First-principles data

orthorhombic Ti$_4$Mn$_3$Pt intermetallic (space group Pmmm, orthorhombic) / r2SCAN / magnon bandwidth 430 meV
monoclinic Ba$_4$Au intermetallic (space group Cm, monoclinic), Mössbauer signal from 197Au nuclei / r2SCAN / quadrupole splitting ΔE$_Q$ of Au -1.13 mm/s / EFG tensor eigenvalue V$_{zz}$ for Au -10.4 ×10²¹ V/m² / η$_Q$(Au) 0.37
monoclinic lithium calcium chromium nitride Li$_4$Ca$_3$Cr$_2$N$_6$ (space group C2/m, monoclinic) / r2SCAN + spin-orbit coupling / Cr orbital magnetic moment (spin quantization axis along [1 0 −0.13]) -0.019 Bohr magnetons
CaIrN (space group P42/mmc) / r2SCAN / size of the Ir NMR quadrupolar coupling C$_Q$ 1134 MHz / highest Ir NQR frequency 568 MHz
CePO4 (space group P6222) / r2SCAN+U / r.m.s. amplitude of thermal vibration of Ce along the c-axis at T = 298 K 0.067 Å / 298 K rms displacement ⟨u_⊥c²⟩^(1/2) of cerium atoms 0.079 Å / r.m.s. amplitude of thermal vibration of P along the c-axis at T = 298 K 0.062 Å / 298 K rms displacement ⟨u_⊥c²⟩^(1/2) of phosphorus atoms 0.085 Å / r.m.s. amplitude of thermal vibration of O along the c-axis at T = 298 K 0.087 Å / 298 K rms displacement ⟨u_⊥c²⟩^(1/2) of oxygen atoms 0.110 Å
orthorhombic BaGeSe$_3$ (space group Cmce, orthorhombic) / r2SCAN+rVV10 shifted to the HSE06 gap / direct optical absorption coefficient α at λ = 589 nm 6.1 per μm
tetragonal rhodium vanadium germanide Rh$_2$VGe (space group I4/mmm, tetragonal) / r2SCAN + spin-orbit coupling / magnetocrystalline anisotropy field μ₀H_A 5.8 T
triclinic lutetium hafnium oxide Lu$_4$Hf$_3$O$_{12}$ (space group P$\bar{1}$, triclinic), Nb$_\text{Hf}$, Wyck. 1a, frac. coords. 0 0 0, most defect-favoring growth limit / r2SCAN with HSE06 band edges / formation energy (E$_F$ = E$_g$/2) -0.60 eV
amorphous antimony-tellurium-selenium (56 at.% Sb, 29 at.% Te and 15 at.% Se) / r2SCAN with HSE06's shift (remark: a learned potential made the glass; this method failed a lab check: Tauc gap, between like materials) / calculated Tauc band gap 0.615 eV
orthorhombic barium disilicide / HSE06 + spin-orbit coupling / undoped b-axis Seebeck coefficient at 600 K -449 μV/K
La2NiSb4 (space group P-4m2) / r2SCAN+rVV10 / second-order elastic constant C$_{44}$ 12.9 GPa
orthorhombic potassium yttrium borohydride (space group Cmcm, orthorhombic), p-type conduction / HSE06 + spin-orbit coupling / peak thermoelectric power factor per relaxation time at 600 K 13 ×10¹⁰ W/(m K² s) / peak thermoelectric power factor per relaxation time at 900 K 13 ×10¹⁰ W/(m K² s)
Ba2Ge (space group Pnma), holes / HSE06 + spin-orbit coupling / peak thermoelectric power factor per relaxation time at 300 K 9.4 ×10¹⁰ W/(m K² s) / peak thermoelectric power factor per relaxation time at 600 K 22 ×10¹⁰ W/(m K² s) / peak thermoelectric power factor per relaxation time at 900 K 32 ×10¹⁰ W/(m K² s)
orthorhombic yttrium tungsten carbide YWC$_2$ (space group Pnma, orthorhombic) / HSE06 + spin-orbit coupling / thermopower S (undoped, T = 300 K) 0 μV/K / thermopower S (undoped, T = 600 K) 1 μV/K / thermopower S (undoped, T = 900 K) 0 μV/K
tetragonal Al$_4$CON$_2$ (space group I$\bar{4}$2m, tetragonal) / r2SCAN / max. EO coefficient r$_{ij}$ 0.74 pm/V / maximum n³r 7.38 pm/V / highest n³r normalized by the relative permittivity in the field direction 0.80 pm/V
amorphous gallium-antimony-selenium (11 at.% Ga, 7 at.% Sb and 82 at.% Se) / r2SCAN / ε$_s$ 13.123
cubic silver antimonate (space group Fd$\bar{3}$m, cubic), geometry optimized with r2SCAN / G0W0@r2SCAN, plus r2SCAN's shift by spin-orbit coupling / calculated bandgap 2.61 eV [observed: band gap = 2.3 eV (powder, spectroscopic ellipsometry)]
monolayer PtSeTe stacked on monolayer PdSe$_2$ / r2SCAN+rVV10 with HSE06 band edges (remark: this method missed its lab check) / barrier height for electrons going from PdSe$_2$ to PtSeTe -0.128 eV
monoclinic calcium iridium boride Ca$_3$Ir$_2$B (space group C2/c, monoclinic) / r2SCAN / EFG tensor eigenvalue V$_{zz}$ for Ir -32.1 ×10²¹ V/m² / η$_Q$(Ir) 0.34 / size of the Ir NMR quadrupolar coupling C$_Q$ 633 MHz / highest Ir NQR frequency 323 MHz
Cd4OS3 (space group Pmn21) / HSE06 + spin-orbit coupling / intrinsic charge-carrier density (n$_i$, 900 K) 7.1e+14 cm^-3
Ag2Ta4O11 (space group R-3c), W on Ta's site, site 6b at 0 0 0, in equilibrium with the phases into which the crystal would decompose / r2SCAN with HSE06 band edges / formation energy (E$_F$ = E$_g$/2) 0.75 eV
monoclinic CrSbS$_4$ (space group C2/m, monoclinic) / r2SCAN + spin-orbit coupling / MAE per unit volume 0.0046 MJ/m³ / magnetic anisotropy ΔE 0.0036 meV per magnetic atom
monoclinic GeVSe$_3$ (space group P2$_1$/m, monoclinic) / r2SCAN + spin-orbit coupling / V orbital magnetic moment (spin quantization axis along [−0.07 0 1]) -0.021 Bohr magnetons
Sc4AuGeC (space group Cmcm) / r2SCAN / EFG tensor eigenvalue V$_{zz}$ for Au 48.1 ×10²¹ V/m² / η$_Q$(Au) 0.14 / size of the Au NMR quadrupolar coupling C$_Q$ 636 MHz / highest Au NQR frequency 319 MHz